ordered Mo₀.₅W₀.₅O₃ (No. 2) was studied in PET-OMat-S (machine-learned potential), where its V/N equals 14.0 Å3/atom.
GeSb2Te4 (R3m) was studied in DFT-LDA, where its V/N equals 29.9 Å3/atom.
HfZr3V2Re6 (P3m1) was studied in GGA-PBE, where its V/N equals 17.2 Å3/atom.
Within DFT-LDA, Al₂ScYN₄ (No. 119) is found to have a V/N of 10.6 Å3/atom.
zinc-blende Si₀.₅Ge₀.₅ was studied in DFT-LDA, where its V/N equals 20.9 Å3/atom.
PbCdSSe (No. 160) was studied in GGA-PBEsol, where its V/N equals 23.9 Å3/atom.
In₆Te₄SeS (No. 8) was studied in PBE+D3(BJ), where its V/N equals 29.0 Å3/atom.
ordered Sr₀.₅Ca₀.₅ (No. 123) was studied in PBEsol+D3(BJ), where its V/N equals 43.3 Å3/atom.
Within r²SCAN, Sn₂PbBaO₆ (No. 123) is found to have a V/N of 13.9 Å3/atom.
Within MACE-MPA-0 (machine-learned potential), 2H-GaP is found to have a V/N of 21.0 Å3/atom. Experiment gives GaP (F-43m) a volume of 20.24 Å³/atom (diffraction).
Within GGA-PBE, ordered Nb₀.₂₅Ta₀.₇₅Si (No. 25) is found to have a V/N of 16.1 Å3/atom.
ZrTiSi₂O₈ (No. 82) was studied in GGA-PBE, where its V/N equals 9.6 Å3/atom.
Within PBE+D3(BJ), NbHfS₄ (No. 10) is found to have a V/N of 19.7 Å3/atom.
Within GGA-PBEsol, MoPt2-type Ni₂V is found to have a V/N of 11.0 Å3/atom. As measured, it has a volume of 11.57 Å³/atom (diffraction).
SnPbTe₃ (No. 160) was studied in PET-OMAD-S (machine-learned potential), where its V/N equals 31.3 Å3/atom.
Within PET-OMat-S+D3(BJ) (machine-learned potential), Ge (I4/mmm) is found to have a V/N of 24.5 Å3/atom. Experimentally, Ge (Fd-3m) has a volume of 22.64 Å³/atom (298 K, diffraction).
Within r²SCAN, ordered Sn₀.₂₅Si₀.₇₅O₂ (No. 5) is found to have a V/N of 15.1 Å3/atom.
Within PBE+D3(BJ), SnZrS₄ (No. 10) is found to have a V/N of 22.1 Å3/atom.
Within r²SCAN, Al₃Ga₂ScN₆ (No. 12) is found to have a V/N of 9.2 Å3/atom.
Within PET-MAD-S 1.6 (machine-learned potential), Cu₃Zn₂Ca (No. 65) is found to have a V/N of 15.6 Å3/atom.
Within PET-OMat-S+D3(BJ) (machine-learned potential), In₃Lu₂N₅ (No. 71) is found to have a V/N of 12.9 Å3/atom.
Within PET-MAD-S 1.6+D3(BJ) (machine-learned potential), Bi₂S₂BrCl (No. 31) is found to have a V/N of 26.6 Å3/atom.
Within DFT-LDA, ordered Ga₀.₅Al₀.₅N (No. 156) is found to have a V/N of 10.7 Å3/atom.
Within GGA-PBEsol, NaCl-type CaS is found to have a V/N of 22.3 Å3/atom. Measurements on it find a volume of 23.03 Å³/atom (diffraction).